First-principles data

HSE06 run on chalcopyrite CuAlS2 (I-42d) finished: calculated bandgap = 3.1 eV [experiment: band gap = 3.5 eV (optical absorption and thermoreflectance)]
HSE06 run on Cd4MnTe5 (I-4m2) finished: calculated bandgap = 1.9 eV [experiment: Cd0.8Mn0.2Te (alloy, F-43m): band gap = 1.9 eV (0 K, band-edge photoluminescence)]
r2SCAN run on SrTeO3 (P21/c) finished: calculated bandgap = 4.1 eV
HSE06 run on K2Ge(OH)6 (R-3) finished: calculated bandgap = 6.3 eV
HSE06 run on Mg2TeSe (P-4m2) finished: calculated bandgap = 2.8 eV
r2SCAN+D4 run on zinc-blende GaBi (F-43m) finished: calculated bandgap = 0.0 eV
G0W0 with spin-orbit coupling run on beta-GaO(OH) (Pmn21) finished: calculated bandgap = 6.0 eV [experiment: GaO(OH) (α, Pnma): optical gap = 5.27 eV (direct allowed transition, sol-gel dip-coated film on quartz, UV-VIS absorption)]
an optimally tuned hybrid with spin-orbit coupling run on SrZn2N2 (P-3m1) finished: calculated bandgap = 1.6 eV [experiment: band gap = 1.6 eV (powder)]
HSE06 run on CaAuSb (P63mc) finished: calculated bandgap = 0.0 eV
HSE06 run on Ni4TiGeO8 (F-43m) finished: calculated bandgap = 4.2 eV
HSE06 run on Be2SnGeP4 (I-4) finished: calculated bandgap = 1.6 eV
r2SCAN run on Ir6Ga3Sn2B2 (P-62m) finished: calculated bandgap = 0.0 eV
r2SCAN run on CoNi3 (P63/mmc) finished: calculated bandgap = 0.0 eV
r2SCAN run on VSn2 (Fddd) finished: calculated bandgap = 0.0 eV
r2SCAN+rVV10 run on PdCrTe4 (P2/m) finished: calculated bandgap = 0.0 eV
HSE06 run on BiInO2 (R-3m) finished: calculated bandgap = 0.0 eV
HSE06 run on AgZnPS4 (Pna21) finished: calculated bandgap = 3.5 eV [experiment: optical gap = 2.76 eV (at an unstated temperature)]
HSE06 run on 1T-SnS2 finished: calculated bandgap = 2.3 eV [experiment: band gap = 2.3 eV (hexagonal)]
r2SCAN run on TiNiGe (Pnma) finished: calculated bandgap = 0.0 eV
HSE06 run on La2Te2S (Pnma) finished: calculated bandgap = 0.7 eV
an optimally tuned hybrid run on anatase (TiO2) finished: calculated bandgap = 3.8 eV [experiment: band gap = 3.2 eV (anatase, bulk value)]
HSE06 run on Bi(SO4)F (C2/m) finished: calculated bandgap = 5.7 eV
r2SCAN run on Cr3B2 (P4/mbm), without spin polarization finished: calculated bandgap = 0.0 eV [experiment: Cr3B2 (phase not stated): band gap = 0 eV (metallic, no gap)]
HSE06 run on Bi2CdO5 (Pbca) finished: calculated bandgap = 1.4 eV
HSE06 run on CuPS3 (P42/mnm) finished: calculated bandgap = 2.2 eV [experiment: band gap = 2.2 eV (298 K, UV-vis diffuse reflectance)]
HSE06 run on Hf7TiO16 (P1) finished: calculated bandgap = 4.9 eV
DD-r2SCANH with spin-orbit coupling run on BaSrMgWO6 (F-43m) finished: calculated bandgap = 5.3 eV
GW (G0W0 from r2SCAN) run on pyrochlore Y2Ti2O7 finished: calculated bandgap = 4.9 eV
r2SCAN run on ZrCoGe (Pnma) finished: calculated bandgap = 0.0 eV
HSE06+D3 run on CuCdGaS3 (Cm) finished: calculated bandgap = 1.6 eV
HSE06 run on ScAsTe (P4/nmm) finished: calculated bandgap = 0.0 eV
HSEsol run on CuAlTe2 (I-42d) finished: calculated bandgap = 2.2 eV [experiment: band gap = 2.06 eV (chalcopyrite, 300 K)]